DFT results

formula; symmetry; case; theory; remark; result; experiment
ordered AlP0.25As0.75; #6; neutral vacancy on the Al sublattice (site 3 of 4), periodic cell with 32 atoms; DFT-r2SCAN; -; "mean outward relaxation of the nearest neighbours around the defect -0.026 Å; maximum host-atom displacement 0.084 Å"; -
V4InGaC2; #187; -; DFT-r2SCAN; -; enthalpy of formation -0.54 eV/atom; -
In5P3Sb2; C2; (100) surface, 14.5 Å film; DFT-HSE06; -; theoretical minimum direct band gap 1.443 eV; -
ordered Mg1.5Zn0.5Au; #123; -; DFT-r2SCAN; -; "a-axis lattice constant 3.317 Å; unit cell dimension c 9.512 Å"; -
YSc3In2N6; #6; Pb substitutional on In (site 2 of 2), 1-in-4 replacement; DFT-HSE06; -; "theoretical largest energy gap near the Fermi level 1.521 eV; theoretical highest occupied to lowest unoccupied eigenvalue gap 0.000 eV"; -
lanthanum niobate; #88; -; DFT-HSE06; -; "theoretical largest energy gap near the Fermi level 5.884 eV; theoretical highest occupied to lowest unoccupied eigenvalue gap 5.884 eV"; LaNbO4 (monoclinic fergusonite, C2/c): band gap = 4.35 eV (powder, UV-vis diffuse reflectance)
K2CuP; Cmcm; Ni substituting for Cu, 1 in 8; DFT-HSE06; -; "a-axis lattice constant 9.881 Å; lattice parameter b 7.417 Å; unit cell dimension c 5.811 Å; doped-site bond distance d_avg, averaged over the 2 nearest neighbours 2.244 Å; relative change in volume per atom 0.004 %"; -
Pd6Ag2B(111) surface; #225; 18.5 Å thin film; DFT-PBEsol; doubtful; DOS within ~0.2 eV of EF 0.585 states/eV per atom; -
Cs2NiCl5; I4mm; neutral Cl vacancy (site 1 of 2), 32-atom cell, from the pure elements; N12; doubtful: it includes the strain energy of another functional's geometry; formation energy E_f 0.35 eV; -
Ga2Al5Sb7; #160; -; DFT-r2SCAN; -; "theoretical largest energy gap near the Fermi level 0.952 eV; theoretical highest occupied to lowest unoccupied eigenvalue gap 0.952 eV"; -
VPt2Pd6; #69; Cu substitutional on Pt, 1-in-6 replacement; DFT-r2SCAN; -; "a-axis lattice constant 3.879 Å; lattice parameter b 11.57 Å; unit cell dimension c 11.71 Å; doped-site bond distance d_avg, averaged over the 12 nearest neighbours 2.716 Å; relative change in volume per atom -0.730 %"; -
MgZn3SeTe3; #25; -; DFT-PBEsol; -; "a-axis lattice constant 4.287 Å; lattice parameter b 8.516 Å; unit cell dimension c 6.057 Å; ρ 5.123 g/cm3; nearest-neighbor distance averaged over all atoms 2.557 Å; mean separation ⟨d⟩ between zinc and its 4 closest neighbors 2.602 Å"; -
Ba2IrBiO6; P-1; -; DFT-HSE06; doubtful; magnetic moment per atom 0.20 μB/atom; -
gallium monoxide; -; (110) film, ≈9-Å-thick layer; DFT-PBEsol; -; E_vac − EF 5.15 eV; -
ordered Cd0.25Hg0.75Te(11-20) surface; #160; 9.2 Å thin film; DFT (LDA); doubtful: the cells may differ in a second way, such as a distortion that only some of them made, so their differences needn't come from the stated change; theoretical electronic band gap 1.05 eV; -
KCuHfS3; #63; neutral antisite Cu on the Hf sublattice, 36-atom host supercell, chemical potentials taken from the elemental phases; AM05; doubtful: it includes the strain energy of another functional's geometry; formation energy E_f 6.46 eV; -